Task: estimate the HSE06+D3(BJ) result for 1T-hafnium ditelluride [P-3m1].
Answer: average DOS within approximately ±0.2 eV of the Fermi level 0.084 states/eV per atom

Task: estimate the LDA result for Mg3S2SeTeZn [C2] (remark: doubtful: it includes the strain energy of another functional's geometry).
Answer: relative energy vs. the Pmm2 ordering with 57% heteroatomic pairs -2.581 meV atom⁻¹

Task: estimate the PBEsol result for F2TeZr [Pmmn] (in the unit cell of ThTeF2).
Answer: median of the optical transition energies 2.148 eV

Q: What does PET-MAD-S 1.6 (machine-learned potential) give for GeSiTaZr2 [Pmc21]?
A: The atomic volume is 18.0 Å³/atom.

Task: estimate the MS-PBEl result for Hg3Pb2S4Se [Imm2].
Answer: computed E_g 0.82 eV

Task: estimate the MACE-MPA-0 (machine-learned potential) result for perovskite potassium tantalum oxide (-0.5% isotropic strain within the (110) plane).
Answer: atomic volume 13.0 Å³/atom
In the lab, unstrained KTaO3 (Pm-3m) shows a volume of 12.69 Å³/atom (298 K, diffraction).

Q: What does Stillinger-Weber (force field) give for HgSSeZn [Cm]?
A: The atomic volume is 23.8 Å³/atom.

Q: What does r2SCAN give for Pt3Te2 [R32] (+1.5% (11-20) biaxial strain, out-of-plane dimension fixed)?
A: The average DOS within approximately ±0.2 eV of the Fermi level is 0.313 states/eV per atom, the energy difference ΔE with respect to the unstrained lattice is 7.328 meV atom⁻¹ and the ⟨σ_∥⟩ (tension positive) is 3.555 GPa.